DFT results

ErInO3 (space group P63cm) was studied in HSE (remark: 4f levels left out), where its theoretical Eg^dir equals 3.77 eV.
Within HSE, DyCuW2O8 (space group P2/c) (remark: 4f levels left out) is found to have a theoretical Eg^dir of 2.28 eV and a theoretical band gap including spin-orbit coupling of 2.04 eV.
Tl2CdBr2Cl2 (space group I4/mmm) was studied in HSE, where its theoretical Eg^dir equals 3.85 eV.
Within HSE, CsTeSe3 (space group P21/c) is found to have a theoretical Eg^dir of 1.60 eV and a theoretical band gap including spin-orbit coupling of 1.25 eV.
InSbSe (space group Pnma) was studied in HSE, where its theoretical Eg^dir equals 1.43 eV.
Within HSE, Li2BrCl (space group R-3m) is found to have a theoretical Eg^dir of 6.32 eV.
Within r2SCANh, In3AlP4 (space group P-43m) is found to have a theoretical Eg^dir of 2.21 eV, a theoretical density of 4.26 g/cm^3 and a decomposition energy (negative if stable) of 10 meV atom⁻¹. When In3AlP4 (alloy, P63mc) is measured, the band gap is 2.05 eV (nanostructure, 300 K, cathodoluminescence).
Within HSE, double perovskite Ba2InTaO6 is found to have a theoretical Eg^dir of 5.93 eV.
Within HSE, Ba3SrNb2O9 (space group P63/m) is found to have a theoretical Eg^dir of 5.19 eV and a theoretical band gap including spin-orbit coupling of 5.17 eV.
Ge2TeSe (space group Pm) was studied in HSE, where its theoretical Eg^dir equals 0.22 eV and its theoretical band gap including spin-orbit coupling equals 0.10 eV.
Within HSE, hexagonal La2O3 is found to have a theoretical Eg^dir of 5.42 eV and a theoretical band gap including spin-orbit coupling of 5.27 eV. Experiment gives it a band gap of 5.4 eV (single crystal, optical absorption edge). Experiment gives La2O3 (C-form, Ia-3) an optical gap of 5.6 eV (film, onset of strong absorption, UV absorption edge).
Sr4HfO6 (space group R-3c) was studied in r2SCAN0, where its theoretical Eg^dir equals 6.51 eV, its theoretical density equals 6.09 g/cm^3 and its decomposition energy (negative if stable) equals 70 meV atom⁻¹.
MgHg4Te5 (space group P3m1) was studied in HSE, where its theoretical Eg^dir equals 0.29 eV and its theoretical band gap including spin-orbit coupling equals 0.00 eV.
Within HSE, Ba3Al2O6 (space group I4/mmm) is found to have a theoretical Eg^dir of 3.05 eV.
Within HSE, CuHg2InS4 (space group I-42m) is found to have a theoretical Eg^dir of 0.67 eV and a theoretical band gap including spin-orbit coupling of 0.66 eV.
AgCdGaTe3 (space group Cm) was studied in HSE, where its theoretical Eg^dir equals 0.70 eV, its theoretical band gap including spin-orbit coupling equals 0.56 eV, its theoretical density equals 5.74 g/cm^3 and its decomposition energy (negative if stable) equals 22 meV atom⁻¹.